First-principles data

| Crystal | Symmetry | Case | Functional | ΔHf [eV/atom] | lab value |
|---|---|---|---|---|---|
| HgGa2Se3 | No. 51 | - | DFT-r2SCAN | -0.4 | - |
| Ga2GeSe | No. 122 | - | r2SCAN+rVV10 | -0.3 | - |
| A15 V3Ir | - | - | DFT-r2SCAN | -0.6 | - |
| NaAlTe2 | No. 140 | - | DFT-r2SCAN | -0.8 | - |
| Sc4TiNi5 | No. 123 | - | DFT-r2SCAN | -0.4 | - |
| Ba2Sn2Bi | No. 71 | - | DFT-r2SCAN | -0.7 | - |
| Mn3Fe4 | No. 139 | - | DFT-r2SCAN | 0.1 | - |
| SrBe3O4 | No. 190 | - | DFT-r2SCAN | -3.0 | - |
| MgPd3P2 | No. 12 | - | DFT-r2SCAN | -0.5 | - |
| Ca3ZnO | No. 221 | - | DFT-r2SCAN | -1.3 | - |
| Sc2Co | No. 140 | - | DFT-r2SCAN | -0.1 | formation enthalpy = -80.2 kJ/mol (give or take 0.02, by direct synthesis calorimetry) |
| La2Pd2O5 | No. 84 | - | r2SCAN+rVV10 | -2.5 | - |
| SrTiN2 | No. 129 | - | DFT-r2SCAN | -1.6 | - |
| Sr3Si4P6 | No. 2 | no spin | DFT-r2SCAN | -0.8 | - |
| InPS4 | No. 82 | - | DFT-r2SCAN | -0.5 | - |
| GeSiS4 | I-4 | - | DFT-r2SCAN | -0.6 | - |
| Cu3Nb2O8 | No. 2 | - | DFT-HSE06 | -1.8 | - |
| Sr6Ni | No. 62 | - | DFT-PBEsol | 0.0 | - |
| Ti4AgC3 | No. 194 | - | DFT-r2SCAN | -0.8 | - |
| CuAlTeS | Cc | - | r2SCAN+rVV10 | -0.6 | - |
| MnIr5 | No. 12 | - | DFT-r2SCAN | -0.1 | - |
| Ti3AlC4 | No. 221 | - | DFT-r2SCAN | -0.6 | - |
| Co2Al5 | No. 194 | - | DFT-r2SCAN | -0.4 | formation enthalpy = -70 kcal/mol (298 K) |
| BaCa2P2 | No. 164 | - | DFT-r2SCAN | -1.4 | - |
| ZrFe4Al8 | No. 139 | - | DFT-r2SCAN | -0.4 | - |
| Ti4NiBi2 | I4/mcm | - | DFT-r2SCAN | -0.3 | - |
| CaRuO4 | No. 60 | - | DFT-r2SCAN | -1.8 | - |
| Y2MnS4 | No. 36 | - | DFT-HSE06 | -2.0 | - |
| CePd2Ge2 | No. 139 | - | DFT-r2SCAN | -0.8 | - |
| YMn4P2 | P42/mnm | - | DFT-r2SCAN | -0.8 | - |
| Sr2AgPb2FeO6 | No. 30 | - | r2SCAN+U | -1.9 | - |
| FeO | No. 15 | - | r2SCAN+U+rVV10 | -1.5 | FeO (Fm-3m): formation enthalpy = -1.401 eV/atom (298 K) |